Ag$_{3}$CuIn$_{8}$ (space group C222, no. 21) / r²SCAN / cell volume per atom 21.7 Å^3/atom
delafossite CuInO2 (space group R-3m), -3% uniaxial strain along [0001], other dimensions held / GGA-PBE / calculated band-gap energy 0.49 eV
β-silicon carbide / GLLB-SC / hole effective mass (harmonic mean over directions) 0.507 m0; vs observed: hole mass 0.45 m_e (3C)
NaAgClBr (space group R3m, no. 160), biaxially strained by -1.5% in the (0001) plane / PBE+D3 / calculated E$_{g}$^dir 2.373 eV
InGaSe2, sheet, on the lattice of InGaS2 / WC / calculated E$_{g}$^dir 1.665 eV
TiHfCO (space group R3m, no. 160) / SevenNet-l3i5 (machine-learned potential) / frequency of the lowest Γ-point optical mode (negative values denote imaginary frequencies) 158.2 cm^-1
delafossite LuAgO2 (space group R-3m), at 1.5 GPa / r²SCAN / unit cell dimension a 3.392 Å / c 18.67 Å / crystal density 8.430 g/cm^3 / mean nearest-neighbour distance 2.100 Å / avg. NN distance at the Ag site (2 neighbors) 2.058 Å; vs observed: LuAgO2 (R-3m) at ambient pressure: a = 3.409, c = 18.588 Å (powder XRD)
Cs2RbInF6 (space group Fm-3m) / PBE0 / calculated E$_{g}$^dir 8.723 eV
TiPtSiP (space group P4/nmm, no. 129) / GGA-PBEsol / heat of formation -0.59 eV/atom
TiSiO4 (space group F-43m) / GW (G₀W₀@PBE) / calculated band-gap energy 7.10 eV
PtPdNi$_{2}$Ge$_{4}$ (space group Pm, no. 6), -2.25% strain applied along the [010] axis / PET-OMat-S (machine-learned potential) / energy relative to the unstrained structure 1.554 meV/atom / applied uniaxial stress (σ > 0 for tension) -1.361 GPa
Li$_{2}$Zn$_{3}$Te$_{4}$ (space group P$\bar{4}$3m, no. 215), biaxially strained by +0.8% in the (111) plane / PET-MAD-S 1.6 (machine-learned potential) / cell volume per atom 26.9 Å^3/atom
VSbO$_{5}$ (space group Amm2, no. 38) / SCAN / calculated E$_{g}$^dir 1.258 eV
zinc blende gallium(III) nitride, at p = 3 GPa / r²SCAN / unit cell dimension a 4.484 Å / crystal density 6.169 g/cm^3 / mean nearest-neighbour distance 1.942 Å / avg. NN distance at the Ga site (4 neighbors) 1.942 Å; vs observed: GaN (cubic, F-43m) at ambient pressure: a = 4.52 Å (300 K); GaN (zincblende, F-43m) at ambient pressure: density 6.095 g/cm³
TiF$_{2}$Br$_{2}$ (space group Cmmm, no. 65) / MACE-MPA-0+D3(BJ) (machine-learned potential) (remark: without LO-TO splitting) / highest optical phonon frequency at Γ 353 cm^-1
cobalt arsenide (CoAs) (space group P6$_{3}$/mmc, no. 194) / GGA-PBE / cell volume per atom 13.8 Å^3/atom; vs observed: CoAs (Cmcm): volume 13.43 Å³/atom (diffraction)
PbZnSe$_{2}$ (space group R$\bar{3}$m, no. 166), biaxially strained by -3.6% in the (0001) plane / SevenNet-l3i5 (machine-learned potential) / energy relative to the unstrained structure 17.62 meV/atom / average in-plane normal stress (+ tensile, − compressive) -3.352 GPa
Pb$_{2}$PtMoCl$_{12}$ (space group C2/m, no. 12) / GGA-PBE / cell volume per atom 31.7 Å^3/atom
zirconium germanate (ZrGeO$_{4}$) (space group Cmmm, no. 65), +2% strain applied along the [100] axis / HSE06@PBE / calculated band-gap energy 3.16 eV
Ti3AlC (space group Pm-3m) / LDA / average DOS within approximately ±0.2 eV of the Fermi level 0.610 states/eV per atom
AlIn2GaO6 (space group R3) / HSE06@PBE / calculated band-gap energy 3.41 eV
RuCuAl4 (space group P4/mmm) / GGA-PBEsol / heat of formation -0.27 eV/atom
Ba$_{2}$CoMnO$_{5}$ (space group Ima2, no. 46) / PBE+U / cell volume per atom 14.8 Å^3/atom
GaAl2As3 (space group P3m1) / PBEsol+D3(BJ) / cell volume per atom 22.4 Å^3/atom